Computed values

Hf2ZrAl in Pmm2 by LDA → density of states within about 0.4 eV of the Fermi level 0.909 states/eV per atom
Cu2AsBr in P3m1, no. 156 by PET-OMAD-S (machine-learned potential) → formation energy 0.02 eV/atom
ordered W0.5Mo0.5 in C2/m, no. 12 by r2SCAN → lattice constant a 9.992 Å, lattice constant b 3.160 Å, lattice constant c 8.940 Å
HgTe in F-43m, no. 216 by RPBE → bulk modulus 29 GPa; vs measured: bulk modulus = 43 GPa (zincblende)
BaSnF4, neutral Sn vacancy in a sheet, 24-atom cell, from the pure elements by PBEsol (remark: doubtful) → formation energy 3.33 eV
Mg6As2BiSb in Fmm2, no. 42, neutral magnesium vacancy defect (10-fold site), 30-atom supercell by r2SCAN+D4 → calculated gap between filled and empty levels 0.375 eV
ordered NiSe0.5Te0.5 in R3m, no. 160, two-dimensional crystal, 2-layer by optB88-vdW (remark: doubtful) → work function 4.98 eV
MnNiCl2Br2 in C2/m, no. 12, two-dimensional crystal, 1-layer by rVV10 → cleavage energy 0.26 J/m2
3R-Ta2CS2 in R-3m by PBE+D3(BJ) → lattice constant a 3.258 Å, lattice constant c 25.15 Å; vs measured: a = 3.276, c = 25.62 Å (3-layer polytype, powder)
ordered NiP0.5As0.5 in P-6m2, no. 187, (11-20) face, 8.7 Å thin film by r2SCAN → work function 5.14 eV
ZrSnS2Se2, chlorine at the selenium position in a sheet, Cl doping level: 8.33% by PBE → height between the outermost atoms 3.425 Å, mean distance from the doped site to its 3 nearest neighbours 2.840 Å, change in area per atom 0.859 %
FeNiB2 in Amm2, no. 38, (0 1 0) face, 7.0 Å thin film by BLYP → density of states within about 0.2 eV of the Fermi level 0.604 states/eV per atom, spin polarisation near the Fermi level -19.90 %, largest spin moment on one atom 1.801 μB
FeB-type TiSi in Pnma, (001) surface, 9.9 Å film by PBEsol → surface energy 2.70 J/m2
C14 CaMg2, neutral magnesium vacancy defect (6-fold site), 36-atom supercell, Mg-rich conditions by r2SCAN+D4 (remark: doubtful: it includes the strain energy of another functional's geometry) → formation energy 1.15 eV
PdInSn in P3m1, no. 156, (11-20) face, 5.1 Å thin film by revPBE (remark: doubtful: it includes the strain energy of another functional's geometry) → surface energy 0.55 J/m2
Zr2AlN MAX phase, (10-10) face, 8.5 Å thin film by PBE → mean distance to the nearest neighbour 2.375 Å, distance between the film's outermost nuclei 7.103 Å, shortest distance between two atoms 2.199 Å